Calculated properties

Measurements on unstrained ZnSe (P63mc) find a volume of 22.39 Å³/atom (diffraction). With PET-MAD-S 1.6 (machine-learned potential), we obtain for wurtzite ZnSe (+3% uniaxial strain along [1-100]) a volume of 23.1 Å³/atom.
With r2SCAN, we obtain for Y2ZrO3 (I4/mmm) a volume of 13.3 Å³/atom.